Calculated properties

mBJ gives a neutral antimony vacancy defect in tetragonal InGa2P2Sb (I-4m2) (30-atom cell) a calculated widest gap near the Fermi level of 0.858 eV and a calculated gap between filled and empty levels of 0.000 eV. DFT (r2SCAN) predicts that tin at the bismuth position in a sheet of BiSbTe3 (1 in 4) (remark: doubtful: the moment doesn't fit the electron count, so bands are partly filled on this k-mesh) has a calculated widest gap near the Fermi level of 0.669 eV and a calculated gap between filled and empty levels of 0.000 eV. HSE03 gives rhombohedral YIn2GaO6 (R3) a calculated widest gap near the Fermi level of 3.266 eV and a calculated gap between filled and empty levels of 3.266 eV. PBE+D3 gives lanthanum at the magnesium position (site 2 of 2) in monoclinic MgZn2O3 (Cm) (1 in 6) a calculated widest gap near the Fermi level of 1.613 eV and a calculated gap between filled and empty levels of 0.000 eV. Experiment gives MgZn2O3 (alloy, P63mc) a band gap of 3.99 eV (film, optical transmission). DFT-PBE gives tetragonal KTlI2 (P4/mmm) a calculated widest gap near the Fermi level of 2.644 eV and a calculated gap between filled and empty levels of 2.644 eV. DFT (r2SCAN) predicts that monoclinic Ga4Al3Sb7 (Cm) has a calculated widest gap near the Fermi level of 0.977 eV and a calculated gap between filled and empty levels of 0.977 eV. HSE06@PBE gives neutral interstitial sulfur in trigonal MoSeS (P-3m1) (36-atom cell) a calculated widest gap near the Fermi level of 0.782 eV and a calculated gap between filled and empty levels of 0.782 eV. Measurements on MoSeS (P3m1) find an optical gap of 1.68 eV (film, 1 layer, photoluminescence). LAK gives orthorhombic ZrGe3O8 (Immm) a calculated widest gap near the Fermi level of 2.619 eV and a calculated gap between filled and empty levels of 2.619 eV. HSE06@PBE predicts that trigonal Ba3CdTa2O9 (P-3m1) has a calculated widest gap near the Fermi level of 5.265 eV and a calculated gap between filled and empty levels of 5.265 eV. DFT (LDA) predicts that rhombohedral Ga4PAs3 (R3m) has a calculated widest gap near the Fermi level of 0.524 eV and a calculated gap between filled and empty levels of 0.524 eV. As measured, Ga4PAs3 (alloy, F-43m) has a band gap of 1.72 eV (film, photoluminescence). DFT-PBEsol predicts that a neutral magnesium vacancy defect (site 3 of 3) in monoclinic Mg5ZnO6 (C2/m) (24-atom cell) has a calculated widest gap near the Fermi level of 3.743 eV and a calculated gap between filled and empty levels of 0.000 eV. PBE+D3(BJ) predicts that chlorine at the sulfur position in trigonal In4Se3S (P3m1) (1 in 4) (remark: doubtful: the moment doesn't fit the electron count, so bands are partly filled on this k-mesh) has a calculated widest gap near the Fermi level of 0.275 eV and a calculated gap between filled and empty levels of 0.000 eV. rev-vdW-DF2 predicts that a neutral Se vacancy in 2H-WSe2 (P63/mmc) (24-atom cell) has a calculated widest gap near the Fermi level of 0.555 eV and a calculated gap between filled and empty levels of 0.555 eV. Measurements on WSe2 (P63/mmc) find a band gap of 1.2 eV (n-type). DFT (LDA) predicts that ScGaO3 (R3c) has a calculated widest gap near the Fermi level of 3.403 eV and a calculated gap between filled and empty levels of 3.403 eV. HSE06@PBE gives rhombohedral RhF3 (R-3c) a calculated widest gap near the Fermi level of 2.597 eV and a calculated gap between filled and empty levels of 2.597 eV. HSE06@PBE predicts that Se substituting for I (4-fold site) in RbPb2I5 (I4/mcm) (5% Se) has a calculated widest gap near the Fermi level of 1.650 eV, a calculated gap between filled and empty levels of 1.100 eV, a net spin moment of the cell of 1 μB and a largest spin moment on one atom of 0.320 μB. DFT-PBE gives a neutral P vacancy in Ga3P2As (I-4m2) (30-atom cell) (remark: doubtful: the moment doesn't fit the electron count, so bands are partly filled on this k-mesh) a calculated widest gap near the Fermi level of 0.570 eV and a calculated gap between filled and empty levels of 0.000 eV. DFT-PBEsol predicts that Na5Cl4Br (C2/m) (remark: doubtful: it relaxed to a cell whose proportions differ from the given one's by over 8%) has a calculated widest gap near the Fermi level of 4.174 eV and a calculated gap between filled and empty levels of 4.174 eV. DFT-PBEsol gives a neutral silicon vacancy defect in orthorhombic SnSiO4 (Cmmm) (under +2% of biaxial strain in the (001) plane ({001} on the underlying tetragonal axes), 24-atom cell) a calculated widest gap near the Fermi level of 1.979 eV and a calculated gap between filled and empty levels of 0.000 eV. HSE06@PBE gives neutral interstitial cadmium in tetragonal Cd2HgTe3 (I-4m2) (30-atom cell) a calculated widest gap near the Fermi level of 1.091 eV and a calculated gap between filled and empty levels of 1.091 eV. DFT-PBEsol gives a neutral H interstitial in wurtzite AlN (P63mc) (48-atom cell) a calculated widest gap near the Fermi level of 2.193 eV and a calculated gap between filled and empty levels of 0.908 eV. Experimentally, undoped AlN (adamantine, P63mc) has a band gap of 6.2 eV (300 K). GFN1-xTB (tight binding) gives orthorhombic Ag3Cl2Br (Immm) a calculated widest gap near the Fermi level of 1.736 eV and a calculated gap between filled and empty levels of 1.736 eV. PBE+D4 gives a neutral Ga-on-In antisite (site 3 of 3) in InGaP2 (P3m1) (36-atom cell) a calculated widest gap near the Fermi level of 0.564 eV and a calculated gap between filled and empty levels of 0.564 eV. When undoped InGaP2 (alloy, F-43m) is measured, the band gap is 1.9 eV (295 K). HSE06+D3(BJ) gives Hg3Zn3S5Se (P3m1) a calculated widest gap near the Fermi level of 0.560 eV and a calculated gap between filled and empty levels of 0.560 eV. hybrid DFT (HSE06) predicts that trigonal SiGe (P3m1) has a calculated widest gap near the Fermi level of 1.175 eV and a calculated gap between filled and empty levels of 1.175 eV. When Si0.5Ge0.5 (alloy, amorphous) is measured, the optical gap is 1.43 eV (film, hydrogenated a-Si,Ge:H, about 50 at.% Ge, magnetron sputtered, Tauc plot). BLYP predicts that antifluorite Mg2Ge (Fm-3m) has a calculated widest gap near the Fermi level of 0.469 eV and a calculated gap between filled and empty levels of 0.469 eV. Experiment gives it a band gap of 0.54 eV (antifluorite, 298 K, indirect). DFT-PBE predicts that oxygen at the fluorine position (site 1 of 4) in monoclinic CaPbF4 (P21/m) (12.5% O) has a calculated widest gap near the Fermi level of 3.168 eV and a calculated gap between filled and empty levels of 0.000 eV. PBE0 predicts that Li3Sb (Fm-3m) has a calculated widest gap near the Fermi level of 1.909 eV and a calculated gap between filled and empty levels of 1.909 eV. When Li3Sb (Fm-3m) is measured, the band gap is 1.25 eV (β). PBE+D3(BJ) gives Mg3CdZn2O6 (Pm) a calculated widest gap near the Fermi level of 1.108 eV and a calculated gap between filled and empty levels of 1.108 eV. optB88-vdW predicts that neutral hydrogen in an interstitial position in tetragonal MgCd2STe2 (I-4m2) (30-atom cell) has a calculated widest gap near the Fermi level of 1.037 eV and a calculated gap between filled and empty levels of 0.000 eV. DFT (LDA) gives a neutral In-on-Sc antisite in ScAl2InO6 (R3) (40-atom cell) a calculated widest gap near the Fermi level of 3.147 eV and a calculated gap between filled and empty levels of 3.147 eV. DFT (LDA) gives silicon at the gallium position in rhombohedral GaAlPAs (R3m) (1 in 7) a calculated widest gap near the Fermi level of 1.178 eV and a calculated gap between filled and empty levels of 0.000 eV.